DFT results

Q: What does DFT-PBEsol give for Zr3HfO8 (space group Pmm2, #25) (uniaxially strained by +2% along [010])?
A: The average volume per atom is 11 A^3/atom.

Task: estimate the GFN1-xTB (tight binding) result for Al4PAs2Sb (space group Pmm2, #25) ((001)-plane biaxial strain: +3%).
Answer: average volume per atom 23 A^3/atom

Q: What does DFT-PBEsol give for Zn2CaP2 (space group P-3m1, #164) ((11-20)-plane biaxial strain: -0.75%)?
A: The average volume per atom is 18 A^3/atom.
Measurements on unstrained Zn2CaP2 (P-3m1) find a volume of 19.31 Å³/atom (diffraction).

Q: What does PET-MAD-S 1.6 (machine-learned potential) give for HfSi (space group Cmcm, #63)?
A: The average volume per atom is 18 A^3/atom.
Experimentally, HfSi (Pnma) has a volume of 16.97 Å³/atom (diffraction).

Task: estimate the PET-OMAD-S+D3(BJ) (machine-learned potential) result for InGaAl2N4 (space group P-6m2) (at 4 GPa).
Answer: average volume per atom 11 A^3/atom

Q: What does DFT-PBE give for InPd5As (space group P4/mmm, #123) ((001)-plane biaxial strain: -1%)?
A: The average volume per atom is 16 A^3/atom.

Q: What does rev-vdW-DF2 give for ReSnSe4 (space group P3m1, #156)?
A: The average volume per atom is 24 A^3/atom.

Task: estimate the DFT-r2SCAN result for Ge2BiSbTe5 (space group Cm).
Answer: average volume per atom 33 A^3/atom